Simulation summary

LiBaAs in P-6m2 was studied in LDA, where its cell volume per atom equals 25.5 Å³ per atom.
Within PET-OMat-S (machine-learned potential), H12CrAs4Cl2I in C2/m (remark: doubtful: it relaxed to a cell whose proportions differ from the given one's by over 8%) is found to have a cell volume per atom of 21.5 Å³ per atom.
Ni2Ge in P6_3/mmc (under 20 GPa pressure) was studied in r2SCAN, where its cell volume per atom equals 10.6 Å³ per atom.
YCr6Ge6 in P6/mmm was studied in PET-OMAD-S (machine-learned potential), where its cell volume per atom equals 13.9 Å³ per atom.
wurtzite MgTe in P63mc (+2% biaxial strain in the (0001) plane) was studied in r2SCAN, where its cell volume per atom equals 34.6 Å³ per atom. When unstrained MgTe (P63mc) is measured, the volume is 32.42 Å³/atom (diffraction).
Ni3Sn4 in C2/m (+1% biaxial strain in the (001) plane) was studied in PET-OMAD-S (machine-learned potential), where its cell volume per atom equals 17.6 Å³ per atom. Experimentally, unstrained Ni3Sn4 (C2/m) has a volume of 17.86 Å³/atom (diffraction).
Within PET-OMat-S (machine-learned potential), BaRuO2Se in P4/mmm (under 15 GPa pressure) is found to have a cell volume per atom of 15.9 Å³ per atom.
Within MACE-MPA-0 (machine-learned potential), HfMoN2 in P3m1 (under biaxial strain of -2.4% in the (0001) plane) is found to have a cell volume per atom of 10.8 Å³ per atom.
AgBiO2 in P4mm was studied in SevenNet-l3i5+D3(BJ) (machine-learned potential), where its cell volume per atom equals 15.2 Å³ per atom.
perovskite KMgF3 in Pm-3m was studied in PET-MAD-S 1.6 (machine-learned potential), where its cell volume per atom equals 12.6 Å³ per atom. Measurements on it find a volume of 12.70 Å³/atom (diffraction).
Within PET-OMAD-S (machine-learned potential), baddeleyite-type TiO2 in P2_1/c is found to have a cell volume per atom of 9.5 Å³ per atom. Measurements on it find a volume of 8.68 Å³/atom (diffraction).
K2CdHgF6 in P4/mmm (at 4.5 GPa) was studied in PBEsol, where its cell volume per atom equals 16.7 Å³ per atom.
AgAlTe2 in I-42d (+3% uniaxial strain along [100]) was studied in r2SCAN, where its cell volume per atom equals 30.9 Å³ per atom. In the lab, unstrained AgAlTe2 (I-42d) shows a volume of 29.31 Å³/atom (diffraction).
Within PBEsol, MnTe in Cmcm (+1.2% uniaxial strain along [010]) is found to have a cell volume per atom of 20.7 Å³ per atom. Experiment gives unstrained MnTe (P63/mmc) a volume of 24.89 Å³/atom (diffraction).
zinc-blende CuBr (under biaxial strain of +1% in the (111) plane) was studied in r2SCAN, where its cell volume per atom equals 22.8 Å³ per atom. As measured, unstrained CuBr (F-43m) has a volume of 23.03 Å³/atom (diffraction).
TaPtS4 in P2/m (under 2 GPa pressure) was studied in LDA, where its cell volume per atom equals 17.6 Å³ per atom.